r2SCAN predicts that Se substituting for S in NbS (space group P-6m2) (12.5% Se) has a lattice constant a of 3.320 Å, a lattice constant c of 3.340 Å and a change in volume per atom of 1.988 %.

r2SCAN predicts that a Ge(P) center (site 1 of 6) in monoclinic ordered In0.5Al0.5P (space group Cm) (1 in 18) has a lattice constant a of 17.74 Å, a lattice constant b of 3.974 Å, a lattice constant c of 8.080 Å, a mean distance from the doped site to its 4 nearest neighbours of 2.571 Å and a change in volume per atom of 0.559 %.

r2SCAN predicts that a Te(P) center (site 3 of 8) in rhombohedral ordered In0.125Ga0.875P (space group R3m) (1 in 24) has a lattice constant a of 3.923 Å, a lattice constant c of 76.75 Å, a mean distance from the doped site to its 4 nearest neighbours of 2.676 Å and a change in volume per atom of 1.869 %.

PBEsol gives Fe6Co2Pd3Ni (space group P4mm) a lattice constant a of 2.664 Å and a lattice constant c of 20.46 Å.

r2SCAN predicts that Ti substituting for Fe in K2TlFeO4 (space group I-4) (1 in 4) (remark: not the ground state) has a lattice constant a of 5.977 Å, a lattice constant c of 7.852 Å, a mean distance from the doped site to its 4 nearest neighbours of 1.831 Å and a change in volume per atom of 1.779 %.

r²SCAN+D3(BJ) gives a Cl(S) center (site 3 of 6) in trigonal S6Sn3Te2Ti (space group P3m1) (1 in 24) a lattice constant a of 3.704 Å, a lattice constant c of 24.63 Å, a mean distance from the doped site to its 3 nearest neighbours of 2.758 Å and a change in volume per atom of 0.695 %.

When SnCl2 (Pnma) is measured, a = 7.793, b = 4.43, c = 9.207 Å (diffraction, on the paper's own axes). rev-vdW-DF2 gives cotunnite-type stannous chloride a lattice constant a of 7.709 Å, a lattice constant b of 4.385 Å and a lattice constant c of 9.194 Å.

PBEsol gives cubic lead diselenide (space group Pa-3) a lattice constant a of 7.144 Å, a density of 6.651 g/cm³, a mean distance to the nearest neighbour of 2.596 Å and a shortest distance between two atoms of 2.371 Å.